Simulation summary

| compound | symmetry | system | theory | remark | result | experiment |
|---|---|---|---|---|---|---|
| MoReSe4 | - | two-dimensional structure | WC | - | DOS near E_F (about ±0.2 eV) 0.409 states/eV per atom | - |
| Cu3PSb | No. 25 | - | WC | doubtful | DOS near E_F (about ±0.2 eV) 0.345 states/eV per atom | - |
| AsGeNi | No. 216 | - | GGA-PBE | - | DOS near E_F (about ±0.2 eV) 0.606 states/eV per atom; average v_F 6.098 10⁵ m/s | - |
| TaWSe2Te2 | P3m1 | - | r2SCAN+D3(BJ) | - | DOS near E_F (about ±0.2 eV) 0.472 states/eV per atom | - |
| Ac | No. 225 | - | rSCAN | - | DOS near E_F (about ±0.2 eV) 1.879 states/eV per atom | - |
| Fe3Sn | No. 194 | FM | PW91 | - | DOS near E_F (about ±0.2 eV) 0.647 states/eV per atom; spin polarisation in the vicinity of the Fermi level -4.36 %; max. atomic spin moment m_s 2.233 μ_B | Fe3Sn (P63/mmc): ordered moment = 2.2 μB (for Fe, saturation magnetisation) |
| NbSi4TaTi2 | No. 47 | - | r²SCAN | - | DOS near E_F (about ±0.2 eV) 0.401 states/eV per atom | - |
| NTi | - | - | SCAN | - | DOS near E_F (about ±0.2 eV) 0.406 states/eV per atom; average v_F 7.346 10⁵ m/s | - |
| ordered Sn0.125Ge0.625Si0.25 | No. 156 | uniaxial strain ε = -0.5% along [0001] | RPBE | - | DOS near E_F (about ±0.2 eV) 0.066 states/eV per atom | - |
| Mn2Ni3Pt3 | No. 99 | - | GGA-PBE | - | DOS near E_F (about ±0.2 eV) 0.927 states/eV per atom; spin polarisation in the vicinity of the Fermi level 12.01 %; max. atomic spin moment m_s 3.634 μ_B | - |
| HfNbO6Pb2 | No. 123 | - | GGA-PBE | - | DOS near E_F (about ±0.2 eV) 0.373 states/eV per atom | - |
| CIn2O | No. 166 | uniaxial strain ε = -2.4% along [0001] | revTPSS | - | DOS near E_F (about ±0.2 eV) 0.180 states/eV per atom; average v_F 4.848 10⁵ m/s | - |
| VSnS2Se2 | - | sheet, +1.5% uniaxial strain in its plane, at right angles to a shortest lattice vector | GGA-PBE | - | DOS near E_F (about ±0.2 eV) 0.507 states/eV per atom; spin polarisation in the vicinity of the Fermi level 60.14 %; max. atomic spin moment m_s 0.913 μ_B; strain energy per atom 1.499 meV per atom; uniaxial stress as force per unit width (positive for tension) 0.931 N/m | - |
| Mg3Sn | Pm-3m | - | LDA (VWN) | - | DOS near E_F (about ±0.2 eV) 0.402 states/eV per atom; average v_F 9.557 10⁵ m/s | - |
| MgAgZnGe | F-43m | - | GGA-PBEsol | - | DOS near E_F (about ±0.2 eV) 0.457 states/eV per atom; average v_F 9.784 10⁵ m/s | - |
| Ge3Ni2PdTaTi2 | No. 38 | - | GGA-PBEsol | doubtful: the average over energy may be far from the value at the Fermi level itself, and can even change the other way | DOS near E_F (about ±0.2 eV) 0.529 states/eV per atom | - |